SrPtSi3 (I4mm): calculated and measured properties

Lattice constant a: lab: 4.313 Å (X-ray powder diffraction) | calculated: PBEsol 4.299 Å; r2SCAN 4.324 Å
Lattice constant c: lab: 9.889 Å (X-ray powder diffraction) | calculated: r2SCAN 9.885 Å; PBEsol 9.825 Å
Debye temperature: lab: 343 K (polycrystal, calorimetric, low-temperature heat capacity) | calculated: PET-OMat-S (machine-learned potential) 343.2 K; PET-OMAD-S (machine-learned potential) 339.2 K; PBEsol 364.8 K; HSE06 389 K; r2SCAN 370.2 K